First-principles data

1. NiCuSe2S2 in #10: SevenNet-0 (machine-learned potential) atomic volume 17.6 Å³/atom
2. GaAlAs2 in #115: DFT (PBE) atomic volume 23.8 Å³/atom
3. rock salt hafnium mononitride: DFT (PBEsol) C44 126.9 GPa, Poisson's ratio νH in the Hill approximation 0.253, polycrystalline longitudinal sound velocity 6.087 km/s, transverse wave speed cT in a polycrystalline solid 3.498 km/s, θD from elastic constants 514.4 K; vs measured: C44 = 150 GPa (295 K, neutron scattering), Poisson's ratio = 0.25 (cubic), Debye temperature = 421 K (B1, calorimetric, computed per mole of metal atoms, not per mole of all atoms, low-temperature specific heat)
4. wurtzite ZnSe in P63mc, +1% biaxial strain in the (0001) plane: DFT (PBEsol) atomic volume 22.7 Å³/atom; vs measured: unstrained ZnSe (P63mc): volume = 22.39 Å³/atom (diffraction)
5. WSSe, sheet: r2SCAN meta-GGA effective mass of electrons 0.32 m0
6. La2FeAlO6 in Fm-3m, at 12 GPa: DFT (PBEsol) (remark: doubtful: the cells may be in different spin or electronic states, so their differences needn't come from the stated change) unit-cell edge length a 7.418 Å, D_calc 7.430 g cm⁻³, avg. NN distance rNN 2.002 Å, shortest La–neighbor distance in the first coordination shell 2.623 Å, maximum first-shell bond length around lanthanum 2.623 Å, volume change -9.741 %
7. SnTi5N8 in #166: DFT (PBEsol) hole effective mass (harmonic mean over directions) 0.560 m0
8. 2H-SiGe, +3.6% biaxial strain in (0001), no Poisson relaxation: r2SCAN meta-GGA avg. NN distance rNN 2.438 Å, shortest Si–neighbor distance in the first coordination shell 2.438 Å, maximum first-shell bond length around silicon 2.464 Å